orthorhombic NaLiCl2 (Amm2, No. 38) was studied in DFT (PBEsol), where its mean electronic relative permittivity equals 2.387 and its long-wavelength refractive index (mean over directions) equals 1.545.
tetragonal Si5C3Ge2 (I-4m2, No. 119) ((001)-plane biaxial strain: +1.6%) was studied in DFT (PBEsol), where its lowest optical phonon at the zone centre (negative if imaginary) equals 73.11 cm⁻¹.
Within HSE03, WC-type MoC (+2% biaxial strain in (0001), no Poisson relaxation) is found to have a lowest optical phonon at the zone centre (negative if imaginary) of 502.0 cm⁻¹.
Within hybrid DFT (HSE06), orthorhombic TaMoZnPt (Pmmm, No. 47) is found to have a density of states within about 0.2 eV of the Fermi level of 0.564 states/eV per atom and a mean Fermi velocity of 4.670 10⁵ m/s.
Within LAK, tetragonal CsRbSr2As2 (P4mm, No. 99) is found to have a hole mass (harmonic mean over directions) of 0.836 m_e.
Within r2SCAN+D3(BJ), orthorhombic La2Al3Si (Pmm2, No. 25) is found to have a volume of 24.0 Å³ per atom.
gahnite (ZnAl2O4) ((001)-plane biaxial strain: -0.5%) was studied in rigid-ion Morse (force field), where its volume equals 9.3 Å³ per atom. Experimentally, unstrained ZnAl2O4 (Fd-3m) has a volume of 9.44 Å³/atom (diffraction).
Within DFT (r2SCAN), D019 Fe3Sn (P63/mmc, No. 194) (-1% strain applied along the [1-100] axis) (remark: without LO-TO splitting) is found to have a highest zone-center phonon of 266 cm⁻¹.